Computed values

compound, space group, method, volume [Å³ per atom], observed
tetragonal MoHfSi, "P4/nmm, #129", r2SCAN, 16.7, -
trigonal Zn₅MgO₆, "P31m, #157", r2SCAN, 11.8, -
Ga2Te2Se, Cc, r²SCAN+rVV10, 29.4, -
Hg3(SO4)S2, Cm, rev-vdW-DF2, 19.0, -
monoclinic Ga₂Se₅, "P2₁, #4", r²SCAN+D4, 28.4, -
orthorhombic Li₂GeTe₃, "Imm2, #44", HSE06, 30.2, -
monoclinic CuLi₄SbO₅, "C2/m, #12", r2SCAN, 10.2, -
tetragonal Ca₂IClF₂, "P4mm, #99", vdW-DF3-opt2, 20.2, -
rhombohedral ScRbO₂, "R-3m, #166", r2SCAN, 14.7, ScRbO2 (P63/mmc): volume 14.63 Å³/atom (diffraction)
hexagonal Ga₂Ti₂C, "P6₃/mmc, #194", PBEsol, 14.5, -
monoclinic MoVS₃, "P2₁/m, #11", r2SCAN, 16.9, -
rhombohedral AcRbO₂, "R-3m, #166", HSE06, 21.4, -
monoclinic PtP₂I₂, "P2₁/c, #14", r²SCAN+rVV10, 27.8, -
RuSbP, Pmn21, r²SCAN+rVV10, 17.8, -
hexagonal TaHfB₄, "P6/mmm, #191", r2SCAN, 9.5, -
cubic indium(III) fluoride (InF₃), "Pm-3m, #221", r2SCAN, 17.7, InF3 (R-3c): volume 15.19 Å³/atom (diffraction)